| Compound | Symmetry | System | Functional | Remark | Result | measured |
|---|---|---|---|---|---|---|
| hexagonal Co5Ge3Ni2Si | No. 187 | under 9 GPa | PET-OMat-S (machine-learned potential) | - | cell volume per atom 11.5 Å³ per atom | - |
| rhombohedral CaSe2Sn | No. 166 | - | GGA-PBE | - | cell volume per atom 27.6 Å³ per atom | - |
| monoclinic MoTe4W | No. 11 | (001)-plane biaxial strain: +1.6% | LDA+SOC | - | mean density of states in a window of roughly ±0.4 eV centred on E_F 0.357 states/eV per atom | - |
| monoclinic Al6AsSb5 | No. 6 | -3% uniaxial strain parallel to [100] | GGA-PBEsol | - | lattice parameter a 7.230 Å; lattice constant b 4.357 Å; c 10.59 Å; density 4.210 g/cm³; average nearest-neighbour interatomic distance 2.585 Å; shortest Al–X distance (X in the first shell) 2.482 Å | - |
| cubic Co3Mn | No. 221 | - | TPSS | - | mean density of states in a window of roughly ±0.2 eV centred on E_F 1.319 states/eV per atom; Fermi velocity averaged over the Fermi surface 2.784 10⁵ m/s; spin polarization around the Fermi energy 43.30 %; highest spin moment of any atom 2.281 μ_B | Co0.75Mn0.25 (alloy, Fm-3m): ordered moment = 0.6 μB (for Co, average moment) |
| LiAg3Al4O8 | C2 | - | HSEsol | - | calculated bandgap energy 2.75 eV | - |
| L10 FePd | No. 123 | under 2.5 GPa | MEAM (force field) | - | lowest zone-center optical phonon frequency (negative if imaginary) 133.2 cm⁻¹ | - |
| tetragonal Fe3SSe2 | No. 129 | - | rev-vdW-DF2 | - | ΔE_f -0.40 eV atom⁻¹ | - |
| AgBiCl4 | - | sheet, +2% uniaxial strain along a shortest lattice vector | HSE06@PBE | - | calculated E_g (direct) 3.021 eV | - |
| L12 Ni3Pd | - | - | MACE-MPA-0 (machine-learned potential) | - | isotropic aggregate V_P 5.676 km/s; shear sound speed (polycrystalline) 3.026 km/s; elastic Debye temperature θ_D 438.1 K | - |
| tetragonal AsBr6Cs2Cu | No. 123 | - | GGA-PBEsol | - | cell volume per atom 29.5 Å³ per atom | - |
| tetragonal Cd2Te3Zn | No. 119 | (001)-plane biaxial strain: -3% | MACE-MPA-0 (machine-learned potential) | - | cell volume per atom 33.5 Å³ per atom | - |
| PtCo7Si4 | Pmm2 | - | SevenNet-0 (machine-learned potential) | - | ΔE_f -0.43 eV atom⁻¹ | - |
| Pt2NiAg2Cu7 | Pmmm | - | GGA-PBE | doubtful | mean density of states in a window of roughly ±0.4 eV centred on E_F 0.471 states/eV per atom | - |
| rhombohedral C5Si3Ti2 | No. 160 | (0001)-plane biaxial strain: -1.2% | PET-OMat-S (machine-learned potential) | - | cell volume per atom 11.4 Å³ per atom | - |
| Fe2Ni5 | R-3m | +0.75% biaxial strain in the (11-20) plane | r²SCAN | - | net magnetization 1.30 μB/atom | - |
| monoclinic AlCo | No. 12 | (010)-plane biaxial strain: -2% | GGA-PBE | - | maximum first-shell Co–neighbour separation r_max 2.978 Å; strain along the (010) plane normal 1.439 % | - |
| fluorite-type CoSi2 | - | under 6 GPa | PET-OMat-S (machine-learned potential) | without LO-TO splitting | highest Γ-point phonon frequency 357 cm⁻¹ | - |
| tetragonal KLiTe | No. 129 | (001)-plane biaxial strain: +2% | LDA | - | calculated bandgap energy 2.17 eV | - |
| trigonal Cu2GaO4Sc | No. 164 | - | SevenNet-0+D3(BJ) (machine-learned potential) | - | c44 12.82 GPa; ν_H 0.380; isotropic aggregate V_P 5.912 km/s; shear sound speed (polycrystalline) 2.604 km/s; elastic Debye temperature θ_D 383.2 K | - |
| Nb4AlTe8 | F-43m | -1.5% biaxial strain in the (111) plane | optB88-vdW | - | cell volume per atom 27.6 Å³ per atom | - |
| trigonal CGe5Si2 | No. 156 | - | PBE+SOC | - | mean density of states in a window of roughly ±0.2 eV centred on E_F 0.079 states/eV per atom | - |
| NbO2 | C2/m | -1.2% biaxial strain in the (100) plane | r²SCAN | - | maximum first-shell Nb–neighbour separation r_max 2.543 Å; strain along the (100) plane normal 1.259 % | - |
| Zn2GaAl3O8 | Cm | - | SCAN | doubtful | hole conductivity effective mass (directional harmonic mean) 1.560 m_e | - |